- alpha-SnS: LAK formation energy -0.5 eV per atom [experiment: formation enthalpy -100 kJ/mol (298 K)]
- NaClO3 (P213): SCAN volume 14 Å³ per atom [experiment: volume 14.12 Å³/atom (diffraction)]
- orthorhombic SiSe2 (Ibam, orthorhombic): LDA volume 26 Å³ per atom [experiment: volume 28.25 Å³/atom (diffraction)]
- half-Heusler HfCoSb (F-43m, cubic): r²SCAN+D3 isotropic shear modulus 95.0 GPa, isotropic Young's modulus 237 GPa, isotropic Poisson's ratio 0.250, elastic constant C11 312 GPa, elastic constant C12 81.3 GPa, elastic constant C13 81.3 GPa [experiment: Young's modulus 192 GPa (sound velocities)]
- O'3-NaNiO2: r²SCAN+D4 volume 10 Å³ per atom [experiment: volume 9.98 Å³/atom (diffraction)]
- Cu3SbSe4 (I-42m, tetragonal): r²SCANh lattice constant a 5.653 Å, lattice constant c 11.277 Å [experiment: a = 5.654, c = 11.256 Å (298 K)]
- K3Cr2P3S12 (P21/c, monoclinic): revPBE (remark: it relaxed far from the starting structure) calculated least direct gap 1.69 eV
- cubic SrF2 (Fm-3m, cubic): HSE06+D3 highest phonon at Γ with LO-TO splitting 394 cm⁻¹, LO phonon at Γ 394 cm⁻¹ [experiment: zone-centre LO phonon 391 cm⁻¹ (fluorite, F1u mode, infrared)]
- NaVSi2O6 pyroxene: r²SCAN+U isotropic shear modulus 75.2 GPa, isotropic Young's modulus 188 GPa, isotropic Poisson's ratio 0.251, elastic constant C11 228 GPa, elastic constant C12 93.1 GPa, elastic constant C13 54.8 GPa
- orthorhombic perovskite NaMnF3: RPBE lattice constant a 5.920 Å, lattice constant b 8.286 Å, lattice constant c 5.720 Å [experiment: a = 5.747, b = 8.004, c = 5.548 Å (diffraction, on the paper's own axes)]
- NbF5 (C2/m, monoclinic): revPBE+D3 lattice constant a 9.846 Å, lattice constant b 14.757 Å, lattice constant c 5.280 Å, cell angle β 95.47 degrees [experiment: a = 9.627, b = 14.456, c = 5.128 Å (293 K, powder XRD, on the paper's own axes)]
- CeWO4Cl (Pc, monoclinic): RPBE volume 17 Å³ per atom [experiment: volume 15.78 Å³/atom (298 K, diffraction)]
- marcasite-type FeSe2 (Pnnm): PBE+D3 volume 16 Å³ per atom [experiment: volume 16.58 Å³/atom (diffraction)]
- Mn3B4 (Immm, orthorhombic): r²SCANh lattice constant a 2.942 Å, lattice constant b 3.044 Å, lattice constant c 12.947 Å [experiment: a = 2.96, b = 3.032, c = 12.86 Å (diffraction, on the paper's own axes)]
- OsAl2 (I4/mmm, tetragonal): HSEsol formation energy -0.7 eV per atom
- chalcopyrite CuAlSe2 (I-42d, tetragonal): r²SCAN+rVV10 formation energy -0.7 eV per atom